Simulation summary

BaSrAsBr (space group R3m) by r2SCAN => V/N 36 A^3/atom
Ag2InGaF6 (space group C2/m) by LDA => computed minimum direct band gap 0.699 eV
magnesium zinc oxide (Mg3Zn2O5) (space group R-3m), -1.6% (0001) biaxial strain by PET-OMAD-S (machine-learned potential) => V/N 9 A^3/atom
CaRu2GeAs (space group I4mm), on the lattice of SrRu2GeAs by vdW-DF3-opt1 => DOS near EF (about ±0.2 eV) 0.581 states/eV per atom
YScAg (space group I4mm) by PBEsol => elastic stiffness c13 56.23 GPa, elastic stiffness c33 81.64 GPa, elastic stiffness c44 40.46 GPa, direction-averaged ωp 2.866 eV, unscreened plasma energy in the basal plane 3.209 eV, c-axis unscreened plasma energy 2.013 eV
B1 AlN, -2% (110) biaxial strain by B1WC => computed minimum direct band gap 7.523 eV; vs experimental value: AlN (F-43m): smallest direct gap = 5.93 eV (film, spectroscopic ellipsometry)
Hf7ZrAl4 intermetallic (space group Cm) by PBEsol => computed energy gap 0.0 eV
BiAsTe3 (space group P21/m) by PBEsol (remark: doubtful) => mean clamped-ion dielectric constant 30.76, average κL at 300 K 0.826 W/mK, directionally averaged lattice thermal conductivity at 300 K without isotope scattering 0.827 W/mK, polarization-averaged long-wavelength refractive index 5.546
Sc2InAlC (space group P4/mmm) by vdW-DF-cx (remark: doubtful: it includes the strain energy of another functional's geometry) => formation energy -0.6 eV/atom
Ca2RhNiZn (space group Imm2), at 6 GPa by HSE06 => DOS near EF (about ±0.2 eV) 0.304 states/eV per atom
VPtGa intermetallic (space group F-43m) by HSE06 => computed energy gap 1.2 eV
titanium tantalum aluminum carbide (Ti5TaAl2C4) (space group P-3m1) by r2SCAN+rVV10 => V/N 13 A^3/atom
ScAlO2Cl2 (space group Pmm2) by r2SCAN+D3(BJ) => V/N 17 A^3/atom
Ca2SeF2 (space group I4/mmm) by LDA => directionally averaged hole effective mass (harmonic mean) 0.677 mₑ, isotropic shear modulus μ (Hill approximation) 34.64 GPa, E_Hill 89.67 GPa, elastic stiffness c11 156.6 GPa, elastic stiffness c12 27.56 GPa
SrCu5 (space group F-43m) by PBEsol => formation energy 0.1 eV/atom
Ta3Nb4 (space group I4/mmm), -2.4% biaxial strain in the (001) plane by PET-OMAD-S (machine-learned potential) => strain-induced change in total energy 9.095 meV atom⁻¹, half-trace of the in-plane stress tensor (compression negative) -3.998 GPa
Fe3Al intermetallic (space group Fm-3m) by MACE-MPA-0 (machine-learned potential) => V/N 12 A^3/atom
NbNiCuIn intermetallic (space group F-43m), in the HfNiCuIn lattice by r2SCAN => DOS near EF (about ±0.2 eV) 0.543 states/eV per atom, Fermi velocity averaged over the Fermi surface 3.774 10⁵ m/s, maximum local spin moment 0.000 Bohr magnetons
MnPd7 intermetallic (space group Fm-3m) by TPSS (remark: not the ground state) => magnetization M 0.7 Bohr magnetons per atom
Te2Se (space group P63mc), uniaxial strain ∥ [1-100]: +3% by r2SCAN+D3(BJ) => V/N 31 A^3/atom
YBiO2I2 (space group P4mm) by HSE06+D3(BJ) => computed minimum direct band gap 3.189 eV
cesium rubidium tin oxide (CsRbSn2O3) (space group R-3m) by PBEsol => formation energy -1.5 eV/atom
TaNbCSe2 (space group P3m1) by rVV10 => lowest ω_opt(Γ) (< 0 if imaginary) 100.8 cm^-1
In3AlPAs3 (space group R3m), uniaxial strain ∥ [1-100]: +3% by MACE-MPA-0 (machine-learned potential) => lowest ω_opt(Γ) (< 0 if imaginary) 37.00 cm^-1
tantalum niobium carbide (TaNb2C) (space group P63/mmc) by HSE06 => V/N 15 A^3/atom
Ti2GeN (space group R-3m) by HISS => bulk modulus B 190 GPa
Si4GeSn3 (space group Amm2) by LDA => bulk modulus B 69 GPa
Ba3P2O2Se6 (space group P-3m1) by PBEsol => bulk modulus B 32 GPa
calcium iridium rhodium nitride (Ca2IrRhN2) (space group Pmmm) by r2SCAN+SOC => DOS near EF (about ±0.4 eV) 0.396 states/eV per atom
fluorite-type CrO2 by r2SCAN => lowest ω_opt(Γ) (< 0 if imaginary) 385.5 cm^-1
strontium nickel copper silicide (SrNiCuSi) (space group R3m) by SCAN => formation energy -0.4 eV/atom
AlB2Sb3 (space group P3m1) by PBEsol (remark: without LO-TO splitting) => highest optical phonon frequency at Γ 576 cm^-1